r²SCAN predicts that Cd₇S₂Te₅ (space group R3m, No. 160) has a lowest ω_opt(Γ) (< 0 if imaginary) of 17.26 cm-1, an average lattice thermal conductivity at 300 K of 3.237 W/m-K, a κ_lat ⊥ c at 300 K of 3.338 W/m-K, a c-axis lattice thermal conductivity at 300 K of 3.034 W/m-K and a κl,avg (300 K, no isotope scattering) of 3.273 W/m-K.
PBEsol predicts that tetragonal CoFe has a total magnetic moment per atom of 0.00 μ_B/atom. Experimentally, CoFe (Pm-3m) has a saturation moment per atom of 2.4 μB (nearly complete atomic order).
MACE-MPA-0 (machine-learned potential) predicts that CoGa₂ (space group P4/mmm, No. 123) (under biaxial strain of +2% in the (110) plane) has an atomic volume of 15.1 Å3/atom.
HSE06 gives Ga₃AlAsSbP₂ (space group Pmm2, No. 25) a ΔEf of -0.43 eV per atom.
vdW-DF2 gives In₄BiSb₃ (space group P-43m, No. 215) (+0.8% uniaxial strain parallel to [001]) (remark: without LO-TO splitting) a highest-frequency Γ mode without LO–TO splitting of 139 cm-1.
GFN1-xTB (tight binding) gives Al₃PAs₂ (space group I-4m2, No. 119) (remark: without LO-TO splitting) a highest-frequency Γ mode without LO–TO splitting of 401 cm-1.
r²SCAN predicts that Ir (space group Cmcm) has a lattice constant a of 2.731 Å, a unit cell dimension b of 4.723 Å, a lattice constant c of 4.423 Å, a density ρ of 22.38 g/cc, an average distance from each atom to its closest neighbor of 2.714 Å and an average distance between Ir and its 12 nearest neighbours of 2.722 Å. In the lab, Ir (native iridium, Fm-3m) shows a density of 22.65 g/cm³.
PBEsol gives BaCa4Te5 (space group C2/m) (-1.5% biaxial strain in the (001) plane) (remark: without LO-TO splitting) a highest-frequency Γ mode without LO–TO splitting of 202 cm-1.
SevenNet-l3i5 (machine-learned potential) predicts that Bi₂LuO₄F (space group C2/m, No. 12) has an atomic volume of 14.6 Å3/atom.
rev-vdW-DF2 predicts that Ag2LiGaF6 (space group Fm-3m) has a directional harmonic mean hole mass ⟨1/mh*⟩⁻¹ of 2.768 m_e.
PET-OMAD-S (machine-learned potential) gives MgGa₂PbN₄ (space group I-42m, No. 121) (remark: without LO-TO splitting) a highest-frequency Γ mode without LO–TO splitting of 592 cm-1.
PBEsol gives zircon LuVO₄ (+2% uniaxial strain parallel to [110]) (remark: without LO-TO splitting) a highest-frequency Γ mode without LO–TO splitting of 903 cm-1. As measured, unstrained LuVO4 (I41/amd) has a highest zone-centre phonon of 900 cm⁻¹ (single crystal, polarized micro-Raman spectroscopy).
r²SCAN predicts that SrNiO₃ (space group P6₃mc, No. 186) has a CBM effective mass of 1.59 m_e.
PBEsol gives B₄P₂AsSb (space group P-4m2, No. 115) a CBM effective mass of 0.30 m_e.
TASK gives In₂GaN₃ (space group P-3m1, No. 164) (+1.5% uniaxial strain parallel to [0001]) a calculated band gap of 1.29 eV.
PBEsol predicts that AuVO₃ (space group Cm, No. 8) has a calculated band gap of 1.26 eV.
HSE06 gives SrC₂-I (under biaxial strain of -3% in the (001) plane) a calculated band gap of 2.74 eV.
HSE06 gives Sc₃GaO (space group Pm-3m, No. 221) (using the Sc₃AlO cell parameters) a calculated band gap of 0.00 eV.
TASK predicts that NaSrSCl (space group R3m, No. 160) has a CBM effective mass of 0.71 m_e.
r2SCAN+rVV10 gives PtCu₃Ag₂ (space group P-3m1, No. 164) a calculated band gap of 0.00 eV.
MACE-MPA-0 (machine-learned potential) predicts that YNi₂Ga₂C (space group P4/mmm, No. 123) has an incompressibility of 113 GPa.
HSE06 predicts that K₂Na₂ThS₄ (space group C2/m, No. 12) (remark: doubtful) has a directional harmonic mean hole mass ⟨1/mh*⟩⁻¹ of 3.140 m_e.
HSE06 gives In₄N₂PAs (space group Pm, No. 6) (+4.5% [010]/[001] shear strain) a density of states within about 0.2 eV of the Fermi energy of 0.092 states/eV per atom, a strain energy of 4.082 meV atom⁻¹ and a shear stress τ of 1.485 GPa.
PBEsol predicts that Zn₅CdS₂Se₄ (space group P1, No. 1) has a directional harmonic mean hole mass ⟨1/mh*⟩⁻¹ of 0.253 m_e, a polycrystalline shear modulus in the Voigt-Reuss-Hill approximation of 27.35 GPa, a Hill-averaged Young's modulus of 72.14 GPa, a VRH Poisson's ratio of 0.319 and a longitudinal acoustic velocity (polycrystalline average) of 4.482 km/s.
MS-PBEl predicts that In₅PAs₂Sb₂ (space group C2/m, No. 12) (+2.25% [001]/[010] shear strain) has a density of states within about 0.2 eV of the Fermi energy of 0.497 states/eV per atom.
PBEsol gives Ti₅Ta (space group P-62m, No. 189) a density of states within about 0.2 eV of the Fermi energy of 1.496 states/eV per atom.
PBEsol gives MgLa₂FeS₆ (space group R-3, No. 148) a transverse elastic wave velocity in the polycrystal of 2.162 km/s and a θD from elastic constants of 269.1 K.
HSE06 predicts that CuSn₂GaO₄ (space group C2/m, No. 12) (+3% uniaxial strain parallel to [001]) has a lowest ω_opt(Γ) (< 0 if imaginary) of 75.31 cm-1.
r²SCAN predicts that Be2CdZn3Te6 (space group P3m1) (remark: without LO-TO splitting) has a highest-frequency Γ mode without LO–TO splitting of 479 cm-1.
optB88-vdW gives Bi2SbS (space group R-3m) (remark: without LO-TO splitting) a highest-frequency Γ mode without LO–TO splitting of 162 cm-1.
PBEsol predicts that cubic ZnS (remark: doubtful) has an average lattice thermal conductivity at 300 K of 41.23 W/m-K. Experiment gives it a thermal conductivity of 27 W/(m K) (cubic, single crystal, undoped).
BEEF-vdW predicts that Pd2InCu3 (space group P4/mmm) has a calculated band gap of 0.00 eV.